First-principles data

| Crystal | Symmetry | Case | measured | Functional | Remark | Result |
|---|---|---|---|---|---|---|
| hexagonal KO | P63/mmc | - | KO (Cmce): volume 19.10 Å³/atom (diffraction) | revPBE+D3 | doubtful: it relaxed to a cell whose proportions differ from the given one's by over 8% | volume 19 Å³ per atom |
| alpha-MoB2 | - | at 10 GPa | - | PBEsol | without LO-TO splitting | highest zone-center phonon frequency 885 cm⁻¹ |
| cubic InN | - | - | InN (wurtzite, P63mc): bulk modulus 125 GPa (X-ray diffraction) | PBEsol | - | bulk modulus 135 GPa |
| BeZnS2 | P-4m2 | - | - | PET-OMat-S (machine-learned potential) | - | formation energy -0.9 eV per atom |
| B2 GaCo | Pm-3m | on the lattice of CoAl | - | r2SCAN | - | elastic Debye temperature 385.1 K |
| CsCl-type SiOs | - | - | density 13.98 g/cm³ (CsCl type), a = 2.963 Å (CsCl type) | PBEsol | - | density 14.35 g/cm³; mean distance to the nearest neighbour 2.541 Å; lattice constant a 2.934 Å; mean distance from the Si site to its 8 nearest neighbours 2.541 Å |
| gamma-ZrH | P42/mmc | +0.75% shear strain between [001] and [100] | - | r2SCAN | - | calculated band gap 0.0 eV |
| AlB2-type VB2 | P6/mmm | - | volume 7.93 Å³/atom (295 K, diffraction) | PBE | - | volume 8 Å³ per atom |